With DFT-r2SCAN, we obtain for NbWB in Fmmm, orthorhombic a volume of 13 Å³ per atom.
In experiments on MgIn2S4 (Fd-3m), the volume is 21.80 Å³/atom (diffraction). With r2SCAN+rVV10, we obtain for MgIn₂S₄ in Pnma, orthorhombic a volume of 22 Å³ per atom.
With DFT-r2SCAN, we obtain for K₃Cu₃W₂S₇ in P2₁, monoclinic a volume of 26 Å³ per atom.
With DFT-r2SCAN, we obtain for alpha-Sm₂S₃ in Pnma, orthorhombic a volume of 23 Å³ per atom.
With DFT-r2SCAN, we obtain for Sc₅Ti₄N₇ in C2/m, monoclinic a volume of 12 Å³ per atom.
With DFT-HSE06, we obtain for MnGaO3 in C2/m a volume of 11 Å³ per atom.
In the lab, HfO2 (P21/c) shows a volume of 11.53 Å³/atom (diffraction). With DFT-r2SCAN, we obtain for rutile HfO₂ a volume of 13 Å³ per atom.
In the lab, GeO2 (P42/mnm) shows a volume of 9.26 Å³/atom (diffraction). Calculations on GeO₂ in C2/m, monoclinic with DFT-r2SCAN yield a volume of 11 Å³ per atom.
Calculations on KTl₃V₂O₇ in P3, trigonal with DFT-r2SCAN yield a volume of 18 Å³ per atom.
With r2SCAN+rVV10, we obtain for Zr₃Ti₃Mo₄Te₃Se₇S₁₀ in P1, triclinic a volume of 23 Å³ per atom.
With DFT-r2SCAN, we obtain for LuYAl2O6 in Pmn21 a volume of 10 Å³ per atom.
With DFT-r2SCAN, we obtain for CrTi₄N₅ in C2/m, monoclinic a volume of 9 Å³ per atom.
Calculations on CaTa₂N₂ in R-3m, rhombohedral with DFT-r2SCAN yield a volume of 13 Å³ per atom.
Calculations on Fe₂Ga₂S₅ in P-3m1, trigonal with r2SCAN+rVV10 yield a volume of 19 Å³ per atom.
Calculations on Ba₂Mg₄Cu₆Si₃ in R-3m, rhombohedral with DFT-r2SCAN yield a volume of 19 Å³ per atom.
With DFT-r2SCAN, we obtain for Os₂Be₂SiP in C2, monoclinic a volume of 11 Å³ per atom.
Calculations on RbB₄CN₃ in Pmma, orthorhombic with DFT-r2SCAN yield a volume of 14 Å³ per atom.
With vdW-DF-cx, we obtain for Cs₂Sr₂Te₃ in R-3m, rhombohedral a volume of 43 Å³ per atom.
With r2SCAN+rVV10, we obtain for BAsO₃ in P-3, trigonal a volume of 14 Å³ per atom.
Calculations on Ge₃Si₅ in Pmma, orthorhombic with r2SCAN+rVV10 yield a volume of 21 Å³ per atom.
With DFT-r2SCAN, we obtain for LiTa₂O₄N in Cmcm, orthorhombic a volume of 12 Å³ per atom.
Calculations on MgZn2Be3S6 in Pc with DFT-r2SCAN yield a volume of 17 Å³ per atom.
Calculations on LaNiSi₂ in Cmcm, orthorhombic with revTPSS yield a volume of 18 Å³ per atom.
With DFT-r2SCAN, we obtain for Mn2Ir3Au2 in I4/mmm a volume of 15 Å³ per atom.